Computed values

Compound; Space group; System; experiment; Theory; Remark; Result
In2AlAs3; P3m1; -; -; PBE+D3(BJ); -; calculated band gap 0.15 eV
HfNbO8Ti2; Cmm2; at p = 10 GPa; -; PBEsol; -; "longest distance from O to its first shell of neighbours 2.051 Å; change in volume -4.009 %"
Au5Sr; P6/mmm; -; volume 21.10 Å³/atom (diffraction); r²SCAN; -; volume 21.4 Å³ per atom
O7SSi2Sn2; Cm; -; -; SCAN; -; volume 12.8 Å³ per atom
ordered Ge0.5Si0.5O2; F-43m; -; -; GW (G₀W₀@PBE); -; calculated smallest direct gap 7.376 eV
Ca2ZrTiO6; P4/mmm; -; -; HSE06; -; calculated band gap 3.95 eV
FeO6Sr2Ta; P4/mmm; -; -; PBEsol; -; "density 6.849 g/cm³; mean distance to the nearest neighbour 2.094 Å; lattice constant a 3.927 Å; lattice constant c 7.986 Å; mean distance from the Fe site to its 5 nearest neighbours 1.978 Å"
NbSSe; -; 2D sheet, biaxially strained in plane by +3%; -; r²SCAN; -; density of states within about 0.2 eV of the Fermi level 0.969 states/eV per atom
Br2LaZr; -; 2D sheet; -; r²SCAN; doubtful; work function 4.31 eV
In5AlP6; P-4m2; at 1.5 GPa; -; vdW-DF; doubtful: the result may owe much to the strain of another method's geometry; hole mass (harmonic mean over directions) 0.212 m_e
ordered CsPbCl1.5Br1.5; Pmmm; under uniaxial strain of +2.4% in the [010] direction, other dimensions fixed; -; PBEsol; -; mean electron effective mass 0.21 electron masses
HfSi2O6; C222; -; -; PBEsol; -; volume 16.9 Å³ per atom
CGeTlV; R3m; at the lattice parameters of InVCGe; -; PBEsol; -; "mean distance to the nearest neighbour 2.058 Å; mean distance from the Tl site to its 3 nearest neighbours 2.254 Å"
scheelite-type AgO4Tc; -; uniaxial strain ∥ [001]: +1%; unstrained AgO4Tc (I41/a): volume 13.84 Å³/atom (100 K, diffraction); r2SCAN+SOC; -; volume 13.5 Å³ per atom
B2 AlCo; -; -; Young's modulus 294 GPa (B2); PBEsol; -; "density of states within about 0.2 eV of the Fermi level 0.400 states/eV per atom; mean Fermi velocity 2.930 10⁵ m/s; shear modulus (Hill average) 119.8 GPa; Young's modulus (Hill average) 298.6 GPa; elastic constant C11 304.6 GPa; elastic constant C12 141.2 GPa"
In2GaSb3; Imm2; -; -; PBEsol; -; bulk modulus 45 GPa